First-principles data

Ba2InVO6 (P4/mmm) by PET-OMAD-S (machine-learned potential) (remark: without LO-TO splitting) => top zone-centre optical mode 735 cm^-1
Ni$_{5}$Pd$_{2}$PtSi$_{8}$ (Pm, no. 6) by PET-OMat-S (machine-learned potential) (remark: without LO-TO splitting) => top zone-centre optical mode 427 cm^-1
ordered Al$_{0.75}$In$_{0.25}$P (P$\bar{4}$3m, no. 215), (001)-plane biaxial strain: +1% by GFN1-xTB (tight binding) (remark: without LO-TO splitting) => top zone-centre optical mode 356 cm^-1
RuNiAl2 (P4/mmm), +4.5% shear strain between [100] and [001] by GGA-PBE (remark: without LO-TO splitting) => top zone-centre optical mode 377 cm^-1
ordered W$_{0.5}$Mo$_{0.5}$ (Cmme, no. 67), pressure: 6 GPa by vdW-DF-cx (remark: without LO-TO splitting) => top zone-centre optical mode 269 cm^-1
P-gold(I) bromide, (001)-plane biaxial strain: -0.8% by PBE+D3(BJ) (remark: without LO-TO splitting) => top zone-centre optical mode 240 cm^-1
CdZnGa4O8 (F-43m) by MACE-MPA-0 (machine-learned potential) (remark: without LO-TO splitting) => top zone-centre optical mode 701 cm^-1
Co$_{4}$NbTi (F$\bar{4}$3m, no. 216) by MACE-MPA-0 (machine-learned potential) (remark: without LO-TO splitting) => top zone-centre optical mode 345 cm^-1
rock-salt SnSe (Fm-3m), +0.75% uniaxial strain along [001] by LDA (remark: without LO-TO splitting) => top zone-centre optical mode 53 cm^-1
PdAg3 (I4/mmm), +3% uniaxial strain along [001], other dimensions held by EAM (force field) (remark: without LO-TO splitting) => top zone-centre optical mode 171 cm^-1
delafossite CuGaO2 (R-3m) by GGA-PBEsol (remark: without LO-TO splitting) => top zone-centre optical mode 705 cm^-1; vs measured: highest zone-centre phonon 729 cm⁻¹ (rhombohedral delafossite, Raman spectroscopy)
Ag2Cu3InSn2 (Pm) by PET-MAD-S 1.6 (machine-learned potential) (remark: without LO-TO splitting) => top zone-centre optical mode 198 cm^-1